Simulation summary

ordered Sb2Se0.5Te2.5 in P1 by PET-OMat-S+D3(BJ) (machine-learned potential) (remark: without LO-TO splitting) -> highest phonon wavenumber at q = 0 (without LO–TO splitting) 164 1/cm
LiPdGa2 intermetallic in Fm-3m, under an applied pressure of 5 GPa by PET-OMat-S (machine-learned potential) (remark: without LO-TO splitting) -> highest phonon wavenumber at q = 0 (without LO–TO splitting) 368 1/cm
zinc-blende AlAs in F-43m by GFN1-xTB (tight binding) (remark: without LO-TO splitting) -> highest phonon wavenumber at q = 0 (without LO–TO splitting) 338 1/cm [experiment: highest zone-centre phonon 363 cm⁻¹ (zinc blende, Raman)]
trigonal Te in P3221 by DFT (r2SCAN) (remark: without LO-TO splitting) -> highest phonon wavenumber at q = 0 (without LO–TO splitting) 142 1/cm [experiment: highest zone-centre phonon 141.1 cm⁻¹ (hexagonal (trigonal) tellurium, Raman)]
PbSe, sheet, -2% biaxial strain in its plane by GFN1-xTB (tight binding) (remark: without LO-TO splitting) -> highest phonon wavenumber at q = 0 (without LO–TO splitting) 198 1/cm
ordered In0.5Ga0.5N in P3m1, +1.5% strain applied along the [1-100] axis by DFT-LDA (remark: without LO-TO splitting) -> highest phonon wavenumber at q = 0 (without LO–TO splitting) 658 1/cm
ordered Ga0.2Al0.8N in R3m by DFT (PBEsol) (remark: without LO-TO splitting) -> highest phonon wavenumber at q = 0 (without LO–TO splitting) 838 1/cm
Cd3Zn3STe5 in Cm by Stillinger-Weber (force field) (remark: without LO-TO splitting) -> highest phonon wavenumber at q = 0 (without LO–TO splitting) 389 1/cm
WSeTe, 2D slab by DFT (PBE) (remark: without LO-TO splitting) -> highest phonon wavenumber at q = 0 (without LO–TO splitting) 275 1/cm
Al2Mo intermetallic in Fm-3m, keeping the Al2Cu lattice by DFT (PBE) (remark: without LO-TO splitting) -> highest phonon wavenumber at q = 0 (without LO–TO splitting) 347 1/cm
cubic silver oxide in Pn-3m by PET-MAD-S 1.6 (machine-learned potential) (remark: without LO-TO splitting) -> highest phonon wavenumber at q = 0 (without LO–TO splitting) 542 1/cm [experiment: highest zone-centre phonon 540 cm⁻¹ (powder, 300 K, far-infrared absorption)]
zirconium tantalum silicide (Zr3TaSi8) in C222 by PET-OMat-S (machine-learned potential) (remark: without LO-TO splitting) -> highest phonon wavenumber at q = 0 (without LO–TO splitting) 374 1/cm
B2 TiFe by DFT (PBE) (remark: without LO-TO splitting) -> highest phonon wavenumber at q = 0 (without LO–TO splitting) 244 1/cm
beta-tin Si in I41/amd, +2.4% uniaxial strain along [110] by DFT (PBEsol) (remark: without LO-TO splitting) -> highest phonon wavenumber at q = 0 (without LO–TO splitting) 326 1/cm [experiment: unstrained Si (Fd-3m): highest zone-centre phonon 520.9 cm⁻¹ (Raman)]
Pt3In intermetallic in Pm-3m, keeping the Ag3In lattice by MACE-MPA-0 (machine-learned potential) (remark: without LO-TO splitting) -> highest phonon wavenumber at q = 0 (without LO–TO splitting) 101 1/cm
ZrO2 in P42/nmc, +3.6% biaxial strain in the (001) plane, other dimensions held by optB88-vdW (remark: without LO-TO splitting) -> highest phonon wavenumber at q = 0 (without LO–TO splitting) 592 1/cm [experiment: unstrained ZrO2 (tetragonal, P42/nmc): highest zone-centre phonon 648 cm⁻¹ (powder, Raman spectroscopy)]